formula & space group & system & theory & remark & result & expt. \\
\hline
AlPd2Ga & Cmcm & on the lattice of MgPd2Ga & DFT (LDA) & - & DOS near E$_F$ (about ±0.2 eV) 0.356 states/eV per atom & - \\
scheelite-type AsO$_4$Y & I4$_1$/a & - & r2SCANh & - & V/N 11.6 Å3/atom & AsO4Y (I41/amd): volume = 12.40 Å³/atom (diffraction) \\
ZrCuIn & P63mc & - & DFT-PBEsol & - & V/N 18.5 Å3/atom & - \\
CoSi & Pnma & (001) in-plane biaxial strain of -2.4% & LDA (VWN) & - & theoretical E$_g$ 0.00 eV & - \\
InB3N4 & Cm & - & DFT-r2SCAN & without LO-TO splitting & highest phonon wavenumber at q = 0 (without LO–TO splitting) 1230 cm^-1 & - \\
CrRh$_2$Sn & I4/mmm & - & DFT-PBEsol & - & DOS near E$_F$ (about ±0.4 eV) 0.562 states/eV per atom; maximum atom-resolved spin moment 2.702 Bohr magnetons & - \\
CaO$_4$Ru & I4$_1$/a & - & DFT-HSE06 & without LO-TO splitting & highest phonon wavenumber at q = 0 (without LO–TO splitting) 874 cm^-1 & - \\
IrPt & Pm$\bar{3}$m & - & DFT-HSE06 & - & DOS near E$_F$ (about ±0.2 eV) 1.046 states/eV per atom; ⟨v$_F$⟩ 4.794 10⁵ m/s & - \\
B$_2$CaGeO$_6$ & R$\bar{3}$ & - & MACE-MPA-0 (machine-learned potential) & without LO-TO splitting & highest phonon wavenumber at q = 0 (without LO–TO splitting) 1181 cm^-1 & - \\
zinc-blende AsGa & F$\bar{4}$3m & - & DFT-r2SCAN & - & theoretical E$_g$ 0.94 eV & band gap = 1.42 eV (cubic, direct) \\
AlSnZr$_2$ & I4/mmm & - & MACE-MPA-0 (machine-learned potential) & - & elastic stiffness coefficient c$_{11}$ 108.4 GPa; elastic stiffness coefficient c$_{12}$ 125.7 GPa; elastic stiffness coefficient c$_{13}$ 88.83 GPa; elastic stiffness coefficient c$_{33}$ 183.0 GPa; elastic stiffness coefficient c$_{44}$ 66.44 GPa & - \\
AsGaIn$_4$Sb$_4$ & R3m & - & v2-sregTM & - & DOS near E$_F$ (about ±0.2 eV) 0.040 states/eV per atom & - \\